Q: What does r2SCAN give for Cu$_{2}$MgIn$_{2}$Se$_{5}$ (copper magnesium indium selenide) in Cm (remark: without LO-TO splitting)?
A: The maximum zone-center phonon frequency (no LO-TO splitting) is 308 cm⁻¹.

Task: estimate the DD-PBE0 result for wurtzite AlSb in P63mc (-0.75% biaxial strain in the (0001) plane).
Answer: calculated minimum direct band gap 1.516 eV
In the lab, unstrained AlSb (sphalerite, F-43m) shows a smallest direct gap of 2.38 eV.

Q: What does HSE06 give for alpha-ZrSi?
A: The electronic DOS in a window of about ±0.2 eV centered on the Fermi energy is 0.186 states/eV per atom.

Task: estimate the PBEsol result for hexagonal LiO.
Answer: frequency of the lowest Γ-point optical mode (negative values denote imaginary frequencies) 134.4 cm⁻¹ and basal-plane (⊥ c) lattice thermal conductivity at T = 300 K 6.614 W/m-K

Q: What does PBEsol give for Fe$_{4}$AlGa$_{3}$Ge$_{4}$ (iron aluminum gallium germanide) in I4mm?
A: The atomic volume is 14 Å3/atom.

Task: estimate the SevenNet-l3i5 (machine-learned potential) result for NbMo$_{2}$SiC$_{4}$ in P3m1 (remark: doubtful: it relaxed to a cell whose proportions differ from the given one's by over 8%).
Answer: c$_{44}$ 50.06 GPa, VRH Poisson's ratio 0.411, isotropic aggregate V$_{P}$ 7.092 km s⁻¹, aggregate shear-wave velocity V$_{S}$ 2.757 km s⁻¹ and elastic Debye temperature θ$_{D}$ 402.0 K

Task: estimate the HSE06 result for Cu$_{3}$In$_{2}$AlO$_{6}$ (copper indium aluminum oxide) in C2/m (remark: doubtful).
Answer: hole effective mass m$_{h}$* harmonically averaged over directions 4.126 m₀

Task: estimate the HSE06 result for TaRuRh2 in P4/mmm.
Answer: c$_{13}$ 197.4 GPa, c$_{33}$ 507.1 GPa, c$_{44}$ 216.9 GPa, VRH Poisson's ratio 0.253, isotropic aggregate V$_{P}$ 6.174 km s⁻¹ and aggregate shear-wave velocity V$_{S}$ 3.553 km s⁻¹

Q: What does r2SCAN give for Ba2HgO2Br2 in C2/m (+2.4% uniaxial strain along [001], other dimensions held)?
A: The frequency of the lowest Γ-point optical mode (negative values denote imaginary frequencies) is 57.38 cm⁻¹, the mean high-frequency relative permittivity is 3.571 and the directionally averaged long-wavelength refractive index is 1.890.

Task: estimate the HSE06 result for BaSr$_{4}$N$_{2}$Te$_{2}$ in C2/m.
Answer: atomic volume 32 Å3/atom

Q: What does PBEsol give for wurtzite BP?
A: The energy relative to zinc blende is 9.72 meV per atom.

Task: estimate the PBEsol result for HgGa4As4Se in R3m.
Answer: frequency of the lowest Γ-point optical mode (negative values denote imaginary frequencies) 23.37 cm⁻¹

Q: What does HSE06 give for D022 VNi$_{3}$ ([001] axis strained uniaxially by +0.8%)?
A: The atomic volume is 11 Å3/atom.
Measurements on unstrained VNi3 (I4/mmm) find a volume of 11.14 Å³/atom (diffraction).

Task: estimate the HSE06 result for Ge3Si4C7 in R3m.
Answer: c$_{13}$ 58.97 GPa, c$_{33}$ 531.2 GPa, c$_{44}$ 158.6 GPa, VRH Poisson's ratio 0.170, empirical-model Hv 27.68 GPa and isotropic aggregate V$_{P}$ 10.14 km s⁻¹

Q: What does r2SCAN give for TaVIr$_{2}$O$_{8}$ (tantalum vanadium iridium oxide) in Immm?
A: The largest Ir–ligand distance in the first coordination shell is 2.009 angstrom.

Q: What does PBEsol+SOC give for AgNi$_{2}$AlO$_{4}$ (silver nickel aluminum oxide) in I$\bar{4}$2m (biaxially strained by +1.2% in the (110) plane)?
A: The maximum spin magnetic moment on a single atom is 1.489 μ_B and the magnitude of the largest atomic orbital magnetic moment is 0.182 μ_B.